Computed values

Formula; Space group; System; Functional; Average volume per atom [Å3/atom]; experiment
ZrNi; R-3m, No. 166; pressure: 7.5 GPa; PET-MAD-S 1.6 (machine-learned potential); 17; ZrNi (Cmcm) at ambient pressure: volume = 16.65 Å³/atom (diffraction)
TaSnS2Te2; P-6m2, No. 187; -; PBE+D3(BJ); 23; -
rock-salt ZrN; Fm-3m; -; r²SCAN; 12; volume = 11.99 Å³/atom (diffraction)
FeCoNi2; Pmma; +1.6% biaxial strain in the (001) plane; MACE-MPA-0 (machine-learned potential); 11; -
MgZnO2; P3m1, No. 156; -; LDA; 11; -
AuAl; R-3m, No. 166; -; r²SCAN; 17; -
InGa2AlAs4; Pm, No. 6; +1.6% axial strain in the [010] direction; PBEsol; 24; -
HfWS8; P422; -; RPBE; 20; -